{"compound": "ZrSiC2(11-20) surface", "space_group": "R3m", "system": "9.9 Å film", "method": "HSE06@PBE", "ionization potential (IP) [eV]": 3.99}
{"compound": "YScNb2O8", "space_group": "P2", "method": "B3LYP", "computed bandgap energy [eV]": 5.19}
{"compound": "Hf2Nb2C2PN", "space_group": "I4/mmm", "method": "r²SCAN", "volume [Å³/atom]": 13.0}
{"compound": "zirconium dioxide(010) surface", "space_group": "Pnma", "system": "6.8 Å film", "method": "GGA-PBE", "ionization potential (IP) [eV]": 5.72}
{"compound": "vacancy-ordered double perovskite Cs2SnCl6", "space_group": "Fm-3m", "method": "PET-OMAD-S (machine-learned potential)", "volume [Å³/atom]": 30.8, "experimental value": "volume 30.78 Å³/atom (diffraction)"}
{"compound": "Ca3BN3(110) surface", "space_group": "P4/mmm", "system": "7.6 Å film", "method": "revPBE", "electron affinity χ [eV]": 1.22}
{"compound": "TiGeSi", "space_group": "Fdd2", "system": "neutral H_i center, 36-atom cell", "method": "r²SCAN", "DOS near EF (about ±0.4 eV) [states/eV per atom]": 0.315}
{"compound": "BiSbTe3", "space_group": "P2/m", "system": "two-dimensional structure, 1 layer", "method": "r²SCAN+rVV10+SOC", "remark": "doubtful: it includes the strain energy of another functional's geometry", "formation energy from the elements [eV/atom]": -0.09}